[DFT-r2SCAN] SrCdBiH in P-3m1: high-frequency dielectric constant ε∞ (r2SCAN) = 13.50
[DFT-r2SCAN] CuScS₂ (copper scandium sulfide) in P3m1: high-frequency dielectric constant ε∞ (r2SCAN) = 9.34
[DFT-r2SCAN] Ba₂AsCl in P6₃/mmc: high-frequency dielectric constant ε∞ (r2SCAN) = 5.24
[DFT-r2SCAN] Li2O in Fm-3m: high-frequency dielectric constant ε∞ (r2SCAN) = 2.74; vs observed: electronic permittivity 2.68 (infrared reflectivity)